Q: What does DFT-PBE give for Ti$_{2}$MoGeSi$_{5}$ (No. 8)?
A: The formation energy from the elements is -0.4 eV atom⁻¹.

Task: estimate the DFT (LDA) result for ordered GeS$_{0.25}$Se$_{0.5}$Te$_{0.25}$ (No. 6) (remark: doubtful: it includes the strain energy of another functional's geometry).
Answer: formation energy from the elements -0.2 eV atom⁻¹

Task: estimate the DFT-r2SCAN result for alpha-cristobalite SiO$_{2}$ (remark: doubtful: it includes the strain energy of another functional's geometry).
Answer: formation energy from the elements -2.9 eV atom⁻¹
Experiment gives it a formation enthalpy of -908.3 kJ/mol (298 K).

Q: What does DFT-PBE give for Pr$_{3}$Co$_{11}$B$_{4}$ (No. 191)?
A: The formation energy from the elements is -0.3 eV atom⁻¹.

Q: What does MACE-MPA-0 (machine-learned potential) give for Mg$_{2}$HgSeTe$_{2}$ (No. 119)?
A: The formation energy from the elements is -0.7 eV atom⁻¹.

Task: estimate the PBE+D3(BJ) result for Hg3SSeTe (Imm2, No. 44) (remark: doubtful: it includes the strain energy of another functional's geometry).
Answer: formation energy from the elements -0.2 eV atom⁻¹

Q: What does DFT-r2SCAN give for Rb$_{2}$LiFeF$_{6}$ (No. 164) (remark: doubtful: it includes the strain energy of another functional's geometry)?
A: The formation energy from the elements is -2.9 eV atom⁻¹.

Task: estimate the r²SCAN+rVV10 result for TiW$_{2}$MoS$_{8}$ (No. 156) (remark: doubtful: it includes the strain energy of another functional's geometry).
Answer: formation energy from the elements -1.1 eV atom⁻¹

Task: estimate the DFT-PBE result for CoMnP (No. 189) (started as Amm2) (remark: doubtful: it includes the strain energy of another functional's geometry).
Answer: formation energy from the elements -0.6 eV atom⁻¹

Q: What does PET-OMAD-S (machine-learned potential) give for ScHfMo2Ga2 (Amm2)?
A: The formation energy from the elements is -0.3 eV atom⁻¹.

Task: estimate the DFT (LDA) result for KAgIn$_{2}$Te$_{4}$ (No. 82) (remark: doubtful: it includes the strain energy of another functional's geometry).
Answer: formation energy from the elements -0.3 eV atom⁻¹

Task: estimate the DFT-r2SCAN result for RuTiCN (No. 156).
Answer: formation energy from the elements -0.5 eV atom⁻¹

Q: What does DFT-r2SCAN give for ordered In$_{0.5}$Ga$_{1.5}$O$_{3}$ (No. 146) (remark: doubtful: it includes the strain energy of another functional's geometry)?
A: The formation energy from the elements is -2.0 eV atom⁻¹.

Task: estimate the rev-vdW-DF2 result for Zr$_{4}$Pb$_{4}$C$_{5}$Ge$_{3}$ (No. 156).
Answer: formation energy from the elements 0.6 eV atom⁻¹

Q: What does PET-MAD-S 1.6 (machine-learned potential) give for 2H-WSe$_{2}$ (No. 194) (remark: doubtful: it includes the strain energy of another functional's geometry)?
A: The formation energy from the elements is -0.6 eV atom⁻¹.
Experiment gives WSe2 (P63/mmc) a formation enthalpy of -185.3 kJ/mol (298 K).

Q: What does DFT-PBEsol give for SiGe3 (P-6m2)?
A: The formation energy from the elements is 0.0 eV atom⁻¹.